Simulation summary

Compound & Space group & System & Functional & Remark & Calculated lowest direct band-gap energy E$_{dir}$ [eV] & observed \\
\hline
Hf$_{3}$Se$_{5}$Te & - & nanosheet, +0.8% uniaxial strain along the shortest lattice vector & HSE06@PBE & - & 2.151 & - \\
Zn$_{8}$S$_{7}$Se & Pm, #6 & uniaxial [010] strain of -1.5% & HSE06@PBE & - & 2.799 & - \\
Cd$_{3}$PbS$_{3}$Se & P3m1, #156 & - & GGA-PBE & - & 1.047 & - \\
B1 MgO & - & - & HSE06@PBE & - & 6.239 & band gap = 7.8 eV \\
ferroelectric LiNbO3 & R3c & +3% biaxial strain in the (0001) plane & GW (G₀W₀@PBE) & - & 4.911 & unstrained LiNbO3 (R3c): smallest direct gap = 3.9 eV (single crystal, 298 K, direct transition) \\
10H-SiC & P3m1 & at 10 GPa & GFN1-xTB (tight binding) & - & 3.003 & SiC (3C, F-43m) at ambient pressure: smallest direct gap = 6.0 eV (298 K) \\
c-Si & - & - & GW (G₀W₀@PBE) & - & 3.199 & smallest direct gap = 3.4 eV (diamond, approximate) \\
tausonite (SrTiO$_{3}$) & - & - & WC & - & 2.167 & smallest direct gap = 3.85 eV (spectroscopic ellipsometry at room temperature) \\
SnGe9 & Imm2 & at 4 GPa & r2SCAN+D3(BJ) & - & 0.476 & Ge0.9Sn0.1 (alloy, Fd-3m): smallest direct gap = 0.53 eV (film, 59 nm, 82 K, photovoltage spectroscopy) \\
LuSc3Ga2Al2O12 & R3 & - & r2SCANh & - & 5.968 & - \\
YScN$_{2}$ & P4/mmm, #123 & - & r²SCAN & - & 0.440 & - \\
LiNaO & P4/nmm, #129 & -0.8% (001) biaxial strain & PBE0@PBE & - & 5.795 & - \\
Al$_{2}$S$_{3}$ & Cc, #9 & - & GW (G₀W₀@PBE) & - & 4.444 & Al2S3 (α, P61): band gap = 4.1 eV (300 K) \\
GeBiSb$_{3}$Te$_{7}$ & P3m1, #156 & under uniaxial strain of -2.4% in the [1$\bar{1}$00] direction, other dimensions fixed & PBE0@PBE & doubtful: the step to a band edge, which was taken from another method's bands, may not hold here & 0.664 & - \\
In$_{5}$P$_{2}$As$_{3}$ & Imm2, #44 & -0.75% (010) biaxial strain & HSE & - & 0.730 & In5P2As3 (alloy, F-43m): band gap = 0.79 eV (film, 77 K, photoluminescence) \\
Li$_{2}$TaNbO$_{6}$ & R$\bar{3}$, #148 & +2% (0001) biaxial strain & GGA-PBE & - & 2.885 & - \\
Ti$_{2}$SnO$_{6}$ & C2, #5 & +1% (001) biaxial strain & PBE0 & - & 6.071 & - \\
ZrTiO$_{4}$ & Pc, #7 & - & GW (G₀W₀@PBE) & - & 4.761 & ZrTiO4 (alloy, Pbcn): band gap = 3.65 eV (diffuse reflectance at room temperature) \\
tetragonal LaOF & - & - & GW (G₀W₀@PBE) & doubtful & 7.739 & - \\
KInClBr & P4mm, #99 & - & GGA-PBEsol & - & 2.712 & - \\
NaLuS$_{2}$ & R$\bar{3}$m, #166 & under uniaxial strain of +4.5% in the [1$\bar{1}$00] direction, other dimensions fixed & HSE06@PBE & - & 4.393 & - \\
GaAl$_{2}$N$_{3}$ & P3m1, #156 & +1% (0001) biaxial strain & rSCAN & - & 3.360 & GaAl2N3 (alloy, P63mc): band gap = 4.87 eV (film, optical transmittance and reflectance) \\
In2GaAl3S9 & - & sheet & GGA-PBE & - & 1.772 & - \\
Zr$_{3}$HfO$_{8}$ & P4/mmm, #123 & under 4.5 GPa pressure & B3LYP+D3(BJ) & - & 5.558 & - \\
GeScSb$_{3}$S$_{7}$ & P3m1, #156 & - & B3LYP & - & 1.599 & - \\
Sc$_{4}$AlN$_{5}$ & Immm, #71 & +1.5% (001) biaxial strain & HSE03 & - & 1.694 & - \\
Zr3N4 & I-43d & - & LDA & - & 1.582 & Zr3N4 (cubic (c-Zr3N4), I-43d): band gap = 1.6 eV \\
SnSrHf$_{2}$O$_{6}$ & P4/mmm, #123 & under 3 GPa pressure & TPSS & - & 3.127 & - \\
Pb$_{2}$ZrSnO$_{6}$ & P4/mmm, #123 & - & GGA-PBE & - & 2.466 & - \\
SnGeSi$_{2}$O$_{8}$ & Imm2, #44 & under 10 GPa pressure & HSE06@PBE & - & 4.955 & - \\
KMgAs & P4/nmm & +3% biaxial strain in the (100) plane & MS2 & - & 1.342 & - \\
Ba$_{2}$ZrTiO$_{6}$ & P4/mmm, #123 & initial structure: P4mm & GGA-PBEsol & - & 1.989 & - \\